{"compound": "Ca3Ag2F8", "space_group": "P2/m", "method": "PBEsol", "formation energy [eV/atom]": -2.92}
{"compound": "tetragonal Hf2Ni2Ga intermetallic", "space_group": "P4/mbm, no. 127", "method": "PBEsol", "formation energy [eV/atom]": -0.58}
{"compound": "monoclinic In6TeSeF14", "space_group": "Cm, no. 8", "method": "r2SCAN+D3(BJ)", "remark": "doubtful: it includes the strain energy of another functional's geometry", "formation energy [eV/atom]": -2.32}
{"compound": "monoclinic TeSe5", "space_group": "C2, no. 5", "method": "rev-vdW-DF2", "remark": "doubtful: it includes the strain energy of another functional's geometry", "formation energy [eV/atom]": 0.00}
{"compound": "Zn5SSe3Te", "space_group": "R3m", "method": "r2SCAN", "formation energy [eV/atom]": -0.79}
{"compound": "tetragonal VMoRu intermetallic", "space_group": "P4/nmm, no. 129", "method": "SOGGA", "remark": "doubtful: it includes the strain energy of another functional's geometry", "formation energy [eV/atom]": -0.08}
{"compound": "monoclinic Sr4Al2Ge2BiAs", "space_group": "Pm, no. 6", "method": "PBEsol", "formation energy [eV/atom]": -0.56}
{"compound": "monoclinic Pb4AsI5", "space_group": "C2/m, no. 12", "method": "PBEsol", "formation energy [eV/atom]": -0.63}
{"compound": "hexagonal Ga2S3", "space_group": "P61, no. 169", "method": "rSCAN", "remark": "doubtful: it includes the strain energy of another functional's geometry", "formation energy [eV/atom]": -0.82, "lab value": "Ga2S3 (Cc): formation enthalpy = -516 kJ/mol (298 K, thermochemical tables)"}
{"compound": "trigonal Co5RuNi6Cu3 intermetallic", "space_group": "P31m, no. 157", "method": "PBEsol", "formation energy [eV/atom]": 0.04}
{"compound": "orthorhombic Sc8Bi3SbS4", "space_group": "Fmm2, no. 42", "method": "r2SCAN+SOC", "remark": "doubtful: it includes the strain energy of another functional's geometry", "formation energy [eV/atom]": -1.43}
{"compound": "CuCoSi", "space_group": "P-62m", "method": "SCAN+rVV10", "remark": "doubtful: it includes the strain energy of another functional's geometry", "formation energy [eV/atom]": -0.23}